vdW-DF2 gives indium-site yttrium (YIn) (site 2 of 2) in ε-InSe (1/16 substitution) an energy of substitution of -1.91 eV.
HSE06 gives the CaMnSb2 (100) surface [P4/nmm] (10.7 Å thick film) (remark: not the ground state) a computed bandgap energy of 0.00 eV.
vdW-DF-cx predicts that magnesium-site lutetium (LuMg) (6-fold site) in Mg3Nb6O11 [P-3m1] (1/6 substitution) (remark: doubtful: it includes the strain energy of another functional's geometry) has an energy of substitution of -0.67 eV.
SevenNet-0+D3(BJ) (machine-learned potential) predicts that Zn2Al3InSi2N8 [C2] has a formation enthalpy of -1.00 eV per atom.
rVV10 gives HfTaSe [P4/nmm] an electronic DOS in a window of about ±0.4 eV centered on the Fermi energy of 0.604 states/eV per atom.
PBEsol gives CdPbAsSb [Cm] an incompressibility of 42 GPa.
HSE06 gives bromine-site sulfur (SBr) (next to 3 Pb) in a sheet of CaPb2Br6 (1/18 substitution) a VBM depth below vacuum of 7.41 eV.
PET-OMat-S (machine-learned potential) gives Ti4NiGe3 [I4/mcm] an incompressibility of 139 GPa.
HSE12s predicts that a neutral He interstitial in Cd2Sn2AsSb3 [C2] (32-atom cell) has a computed HOMO-LUMO gap of 0.133 eV.
PBEsol gives Co2Pt3Ni4 [C2/m] an electronic DOS in a window of about ±0.4 eV centered on the Fermi energy of 1.211 states/eV per atom, an electron spin polarization in an energy window around EF of -52.58 %, a shear modulus (VRH average) of 108.5 GPa, a Young's modulus (Voigt–Reuss–Hill average) of 283.8 GPa, a highest spin moment of any atom of 1.865 Bohr magnetons and a Poisson's ratio (Hill) of 0.308.
r2SCAN gives nickel-site chromium (CrNi) in hexagonal perovskite BaNiO3 (1/6 substitution) a total spin magnetic moment of the cell of 2 Bohr magnetons and a highest spin moment of any atom of 1.630 Bohr magnetons.
LDA gives a two-dimensional structure of Mo2S3Te [P2/m] (2-layer-thick film) a VBM depth below vacuum of 4.67 eV.
r2SCAN+SOC gives the (001) surface of Au2Ag3 [C2/m] (4.5 Å film) (remark: doubtful: it includes the strain energy of another functional's geometry) a specific surface energy of 1.12 J/m².
LDA gives the Sr2NiO3Cl (100) surface [P4/nmm] (5.7 Å thick film) a magnetic moment per atom of 0.19 μ_B/atom.
r2SCAN predicts that ScZr2NbC4 [Imma] has a V/N of 12.4 A^3/atom.
As measured, LaScO3 (Pnma) has a band gap of 6.0 eV (onset of optical conductivity). rSCAN gives LaScO3 [P-6m2] a computed largest energy gap near the Fermi level of 1.938 eV and a computed HOMO-LUMO gap of 1.938 eV.